DFT results

| crystal | space group | case | functional | remark | result | experiment |
|---|---|---|---|---|---|---|
| TiGeO4 | P21/c | under uniaxial strain of -1.5% in the [100] direction | rigid-ion Morse (force field) | - | energy difference ΔE with respect to the unstrained lattice 2.410 meV per atom; σ_uniaxial (tensile > 0) -5.236 GPa | - |
| Ta3WC4 | Pm-3m | - | PBE | - | Hill-averaged Poisson ratio 0.226; vL (polycrystal) 6.593 km s⁻¹; transverse acoustic velocity vT in polycrystalline form 3.924 km s⁻¹; elastic Debye temperature θD 583.3 K | - |
| PbHgSSe | P3m1 | - | LDA | - | CBM effective mass 0.13 m0 | - |
| beta-trisilicon tetranitride | - | P = 6 GPa | r2SCAN | - | CBM effective mass 0.49 m0 | Si3N4 (amorphous): electron mass = 0.5 m_e (film, approximate value) |
| KMgSb | P4/nmm | - | HSE06 | - | calculated direct band gap 1.921 eV | - |
| TiSiO4 | P2 | - | r2SCAN | doubtful | orientationally averaged effective hole mass (harmonic average) 2.095 m0 | - |
| NbHfS4 | P-3m1 | - | r2SCAN+D3(BJ) | - | formation energy from the elements -1.54 eV per atom | - |
| Li5Ni2O2F5 | I4/mmm | - | PBE+U | - | length of lattice vector a 2.923 Å; c-axis lattice parameter 28.72 Å | - |
| Sn3PtS8 | R-3m | +1.6% biaxial strain in the (0001) plane, other dimensions held | vdW-DF | without LO-TO splitting | top zone-centre optical mode 303 cm^-1 | - |
| MgCdSnGeO6 | R3 | on the lattice of MgZnSnGeO6 | LDA | - | calculated direct band gap 2.283 eV | - |
| GaB3N3P | P3m1 | - | SevenNet-0 (machine-learned potential) | doubtful: it includes the strain energy of another functional's geometry | formation energy from the elements -0.03 eV per atom | - |
| InCrO3 | R3c | - | r2SCAN | - | largest single-site spin moment (m_max) 2.858 Bohr magnetons | InCrO3 (Pnma): ordered moment = 2.5 μB (for Cr, at 1.5 K, by neutron diffraction, on a polycrystal) |
| SrPbHf2O6 | Amm2 | under uniaxial strain of -1.6% in the [010] direction | PBE | - | calculated direct band gap 3.524 eV | - |
| Mg2OsH6 | Fm-3m | +1% biaxial strain in the (111) plane | PBEsol | - | calculated direct band gap 3.214 eV | - |
| ordered YSc0.5In0.5N2 | I-4m2 | (001) biaxial strain, ε = +3% | PW91 | doubtful | orientationally averaged effective hole mass (harmonic average) 0.348 m0 | - |
| PbFe2ZrO6 | R3 | -1% uniaxial strain along [0001] | PBE | - | length of lattice vector a 5.467 Å; c-axis lattice parameter 14.16 Å; density 6.880 g cm⁻³; avg. NN distance rNN 2.028 Å; minimum first-shell coordination distance d_min of Fe 1.934 Å; maximum first-shell bond length around iron 2.145 Å | - |
| TaNb2WCo8 | R3m | spins antiparallel between neighbouring (11-20) planes | PBE | - | calculated band gap 0.00 eV | - |
| Mg2ZnO3 | I4/mmm | - | HSE06 | - | calculated direct band gap 5.141 eV | - |
| Ga2GeSiO7 | Cm | - | r2SCAN+D3(BJ) | doubtful: it includes the strain energy of another functional's geometry | formation energy from the elements -2.19 eV per atom | - |
| Rb2PtH4 | I4/mmm | - | PBEsol | - | bulk modulus B0 16 GPa | - |
| Sn2Ge2Se3Te | Pm | +3.38% shear strain between [010] and [001] | HSE06@PBE | - | calculated band gap 0.99 eV | - |
| ScGaAlN3 | P3m1 | - | PET-OMAD-S+D3(BJ) (machine-learned potential) | - | atomic volume 11.8 Å³ per atom | - |
| Cd5ZnTe6 | P3m1 | (11-20) biaxial strain, ε = +0.75% | PBEsol | - | calculated band gap 0.62 eV | - |
| WVO4 | P21/c | ferromagnetic | vdW-DF-cx | doubtful | lowest optical phonon frequency at Γ (imaginary shown as negative) -177.8 cm^-1 | - |